Simulation summary

With PBE+D3(BJ), we obtain for 2H-lead iodide (biaxially strained by -3.6% in the (0001) plane, cell otherwise fixed) a hole mass (harmonic mean over directions) of 0.450 m_e, an energy relative to the unstrained cell of 13.21 meV/atom and a mean in-plane stress, positive in tension of -1.517 GPa. When WMoS2Se2 (alloy, P63/mmc) is measured, the optical gap is 1.74 eV (nanostructure, UV-Vis absorbance). Calculations on WMoS2Se2 [Pm] (uniaxially strained by +3% along [100]) with PBE0 yield a calculated band gap of 1.92 eV. Calculations on hcp osmium with vdW-DF-cx (remark: without LO-TO splitting) yield a highest zone-center phonon frequency of 220 cm⁻¹. With PBE0, we obtain for Cu2AlGaO4 [P-3m1] a calculated smallest direct gap of 4.945 eV. With MACE-MPA-0 (machine-learned potential), we obtain for Ga3PAs2 [P3m1] a bulk modulus of 71 GPa. Calculations on Sc5PtSb3 [P63/mcm] (+1.5% biaxial strain in the (0001) plane) with GGA-PBE yield a calculated band gap of 0.00 eV. Calculations on Sr3SnTi2O9 [P4/mmm] with MACE-MPA-0 (machine-learned potential) yield a formation energy of -2.97 eV per atom. With GFN1-xTB (tight binding), we obtain for Ge3Sn [P-3m1] (under biaxial strain of -1.6% in the (0001) plane) an energy relative to the unstrained cell of 4.168 meV/atom and a mean in-plane stress, positive in tension of -1.671 GPa.